* Y6NbO12 (space group R-3): PBEsol lowest Γ-point phonon frequency excluding acoustic modes (imaginary reported as negative) 119.6 cm-1
* rhombohedral Sr₂ZrPbO₆ (space group R3, No. 146): WC (remark: doubtful: it includes the strain energy of another functional's geometry) formation energy from the elements -2.6 eV per atom
* hexagonal SrCu₃Si₂ (space group P6/mmm, No. 191), at the lattice parameters of SrPt₃Si₂: optB88-vdW theoretical energy band gap 0.0 eV
* tetragonal MgPtNiZn (space group I-4m2, No. 119): PET-OMat-S (machine-learned potential) bulk modulus K 131 GPa
* tetragonal AgCuCdGeSe₄ (space group I-4, No. 82): r2SCAN (remark: doubtful: the gap is so narrow that the bands may be crossed or inverted) theoretical direct band gap 0.123 eV
* trigonal Fr₂ZnCdI₆ (space group P-3m1, No. 164): r2SCAN+SOC average electron effective mass 0.71 mₑ
* hexagonal LaInO₃ (lanthanum indium oxide) (space group P6₃/mmc, No. 194), under biaxial strain of +1.2% in the (0001) plane: PBEsol theoretical direct band gap 2.432 eV
* Ag2ZnPbS4 (space group I-4): r2SCAN lattice parameter a 5.838 angstrom, c lattice constant 11.13 angstrom, density 5.396 g cm⁻³, mean NN distance 2.414 angstrom, shortest center-to-vertex distance in the Ag coordination polyhedron 2.544 angstrom, d_max from Ag to its first coordination shell 2.547 angstrom
* hexagonal vanadium disilicide: HSE06 mean atomic volume 12 A^3/atom; vs measured: volume = 12.82 Å³/atom (diffraction)
* Fe7Pd (space group R-3m): r2SCAN theoretical energy band gap 0.0 eV
* hexagonal Ga₂C (space group P6₃/mmc, No. 194), at the lattice parameters of Al₂C: HSE06 theoretical energy band gap 0.4 eV
* hexagonal NaZnP (space group P-6m2, No. 187): MACE-MPA-0+D3(BJ) (machine-learned potential) lowest Γ-point phonon frequency excluding acoustic modes (imaginary reported as negative) 116.8 cm-1
* monoclinic IrClBr₃ (space group Cc, No. 9): r2SCAN theoretical energy band gap 0.0 eV
* hexagonal HfCu₂ (space group P6/mmm, No. 191), under biaxial strain of +1.5% in the (0001) plane: r2SCAN+SOC density of states N(E) averaged over approximately EF ± 0.2 eV 0.469 states/eV per atom, average vF 4.567 10⁵ m/s, mean in-plane stress (negative in compression) 3.796 GPa
* monoclinic HfZr₂WN₄ (space group P2/m, No. 10): r2SCAN mean atomic volume 11 A^3/atom
* monoclinic Ga₆P₃SbAs₂ (space group Cm, No. 8): PBEsol formation energy from the elements -0.3 eV per atom
* monoclinic KRbTl₂O₂ (space group Cm, No. 8): HSE06 mean atomic volume 25 A^3/atom
* monoclinic VNi (space group P2₁/m, No. 11), under uniaxial strain of -1.6% in the [010] direction: PBEsol mean atomic volume 11 A^3/atom
* tetragonal TaNb₃Se₂ (space group P4mm, No. 99), under biaxial strain of +1.5% in the (001) plane: vdW-DF-cx mean atomic volume 19 A^3/atom
* monoclinic Au₆Sb₃Te₂Se (space group Cm, No. 8): PBEsol lattice parameter a 7.032 angstrom, lattice parameter b 12.24 angstrom, c lattice constant 6.742 angstrom, density 11.50 g cm⁻³, mean NN distance 2.713 angstrom, ∠(a, c) of the conventional cell 110.6 °
* tetragonal BaCu₂AsP (space group I4mm, No. 107): SOGGA density of states N(E) averaged over approximately EF ± 0.2 eV 0.470 states/eV per atom
* rhombohedral Cd₄HgSe₂Te₃ (space group R3m, No. 160): PBEsol mean atomic volume 32 A^3/atom
* RbKZn2P2 (space group P-3m1): LDA formation energy from the elements -0.5 eV per atom
* VW2 (space group P-3m1): HSE06 theoretical energy band gap 0.0 eV